DFT results

Task: estimate the DFT-PBEsol result for RuCo₃Si₄ (space group R3).
Answer: density of states N(E) averaged over approximately E_F ± 0.2 eV 0.752 states/eV per atom and largest single-site spin moment (m_max) 0.000 Bohr magnetons

Experiment gives TaRu (Pm-3m) a volume of 16.19 Å³/atom (diffraction).
Task: estimate the rSCAN result for B2 TaRu.
Answer: volume per atom 15.7 A^3/atom

Measurements on unstrained CdIn2Te4 (I-4) find a smallest direct gap of 1.25 eV (293 K, unpolarized, optical absorption).
Q: What does DFT (LDA) give for defect chalcopyrite CdIn2Te4 (space group I-4) (-0.8% uniaxial strain along [001])?
A: The theoretical minimum direct band gap is 0.767 eV.

Task: estimate the PET-MAD-S 1.6 (machine-learned potential) result for BaSrHfTiO₆ (space group Pmm2).
Answer: volume per atom 13.4 A^3/atom

Task: estimate the MACE-MPA-0 (machine-learned potential) result for Ti2N2O (space group Cmc21).
Answer: bulk elastic modulus 70 GPa

Q: What does DFT (LDA) give for B11 ZrAg (space group P4/nmm)?
A: The c13 is 113.2 GPa, the c33 is 181.3 GPa, the c44 is 85.98 GPa, the ν (Hill average) is 0.313, the aggregate compressional wave velocity V_P is 4.943 km/s and the transverse elastic wave velocity in the polycrystal is 2.578 km/s.

Q: What does PET-OMat-S (machine-learned potential) give for SrTiO₂Se (space group Pmm2) (at 5 GPa) (remark: without LO-TO splitting)?
A: The ω_max(Γ) is 748 cm^-1.

Task: estimate the PET-MAD-S 1.6 (machine-learned potential) result for AgCu₂Al (space group Imm2) (-1.6% uniaxial strain along [001]).
Answer: volume per atom 13.6 A^3/atom

Task: estimate the DFT-PBE result for Co3Ni5B4 (space group Amm2) (at 2 GPa).
Answer: volume per atom 8.7 A^3/atom

Q: What does HSE06@PBE give for ordered WS₁.₂₅Se₀.₇₅ (space group Pm) (+0.5% biaxial strain in the (001) plane)?
A: The theoretical minimum direct band gap is 1.599 eV.

Task: estimate the DFT-PBEsol result for Hf₂TaNi₂Si₃ (space group Cm) (-0.8% biaxial strain in the (001) plane).
Answer: length of lattice vector a 9.507 Å, b lattice parameter 3.749 Å, c-axis lattice parameter 12.80 Å, theoretical density 10.77 g/cc, average distance from each atom to its closest neighbor 2.401 Å and distance from tantalum to the closest atom in its first coordination shell 2.624 Å

Task: estimate the rigid-ion Morse (force field) result for CaCoO₂ (space group P4/mmm) (+0.8% uniaxial strain along [100]).
Answer: volume per atom 12.2 A^3/atom

Q: What does DFT-PBE give for Mn6RuPtC2 (space group P4/mmm) (remark: doubtful: it includes the strain energy of another functional's geometry)?
A: The formation enthalpy is -0.02 eV atom⁻¹.

Q: What does DFT-PBE give for B2 RhZr (on the lattice of CuZr)?
A: The average distance from each atom to its closest neighbor is 2.831 Å and the average distance from the Rh site to its 8 nearest neighbors is 2.831 Å.

Task: estimate the PET-OMat-S (machine-learned potential) result for InGaAlP₃ (space group P3m1).
Answer: c44 35.97 GPa, ν (Hill average) 0.261, hardness (Vickers, empirical estimate) 6.085 GPa, aggregate compressional wave velocity V_P 5.786 km/s, transverse elastic wave velocity in the polycrystal 3.291 km/s and θ_D from the mean sound velocity 385.0 K

Q: What does DFT (LDA) give for AgIn₂ (space group I4/mmm)?
A: The density of states N(E) averaged over approximately E_F ± 0.2 eV is 0.387 states/eV per atom and the ⟨v_F⟩ is 12.12 10⁵ m/s.

Q: What does DFT-PBE give for Pb₃SnSe₄ (space group P4/mmm) (+2.4% uniaxial strain along [110])?
A: The mean strain normal to the load axis is -0.138 %.

Task: estimate the PET-OMAD-S (machine-learned potential) result for Hf₃Si₃N₈ (space group R3).
Answer: G_VRH 69.78 GPa, Young's modulus (Voigt–Reuss–Hill average) 181.7 GPa, c11 214.1 GPa, c12 105.8 GPa, c13 98.78 GPa and c33 380.8 GPa

Experiment gives GdRu2 (phase not stated) a saturation moment per atom of 2.12 μB.
Q: What does DFT (LDA) give for GdRu₂ (space group Fd3̄m)?
A: The magnetization M is 2.26 Bohr magnetons per atom.

Q: What does rigid-ion Morse (force field) give for Ca₄ZnO₅ (space group I4/mmm) (+1.5% uniaxial strain along [001])?
A: The strain energy is 2.115 meV atom⁻¹ and the applied uniaxial stress (σ > 0 for tension) is 3.412 GPa.

Task: estimate the RPBE result for ZrHfSiGe (space group Pm) (on the lattice of ZrTiSiGe).
Answer: theoretical band gap 0.00 eV

As measured, unstrained Sr2SnO4 (Cmce) has an optical gap of 4.6 eV (roughly, at an unstated temperature, by optical absorption).
Task: estimate the HSE06@PBE result for Ruddlesden-Popper Sr₂SnO₄ (space group I4/mmm) (-1% biaxial strain in the (001) plane).
Answer: theoretical minimum direct band gap 4.966 eV

Task: estimate the GFN1-xTB (tight binding) result for Si₃C₂ (space group Cm) (+1.6% uniaxial strain along [010]).
Answer: volume per atom 13.3 A^3/atom

Q: What does DFT-PBE give for Si₂CGe (space group P4̄m2) (-1% biaxial strain in the (001) plane)?
A: The softest optical mode frequency at q = 0 (negative if unstable) is 142.9 cm^-1.

Task: estimate the DFT-r2SCAN result for In₅P₂AsSb₂ (space group Cm).
Answer: length of lattice vector a 22.77 Å, b lattice parameter 4.386 Å, c-axis lattice parameter 6.203 Å, theoretical density 5.318 g/cc, average distance from each atom to its closest neighbor 2.629 Å and cell angle beta (conventional cell) 105.8 °

In experiments on unstrained Ge (Fd-3m), the volume is 22.64 Å³/atom (298 K, diffraction).
Task: estimate the PET-OMat-S (machine-learned potential) result for 4H-Ge (-2.4% biaxial strain in the (0001) plane).
Answer: volume per atom 23.0 A^3/atom

Task: estimate the PBE+D3(BJ) result for HfSnS₂Se₂ (space group P2/m) (+0.5% biaxial strain in the (100) plane).
Answer: d_max from Hf to its first coordination shell 2.725 Å and out-of-plane strain ε_⊥ for the (100) orientation -0.449 %

Q: What does DFT-PBE give for a free-standing 2D crystal of VPt₂S₆ (on the lattice of VPt2Se6)?
A: The theoretical band gap is 0.00 eV.

Q: What does PET-MAD-S 1.6 (machine-learned potential) give for ordered In₀.₇₅Ga₀.₂₅Te (space group I422) (+3% biaxial strain in the (001) plane)?
A: The volume per atom is 33.6 A^3/atom.

Task: estimate the DFT-PBEsol result for tetragonal PbTiO₃ (+2% biaxial strain in the (001) plane, other dimensions held).
Answer: strain energy 9.672 meV atom⁻¹ and direction-averaged in-plane stress σ_ip (positive for tension) 6.254 GPa

Task: estimate the PBE+D3(BJ) result for ordered WSe₁.₅Te₀.₅ (space group Imm2) (-0.5% biaxial strain in the (010) plane).
Answer: theoretical minimum direct band gap 0.960 eV

Q: What does HSE06@PBE give for Ga₂Al₂PAs₃ (space group Cm)?
A: The theoretical band gap is 1.84 eV.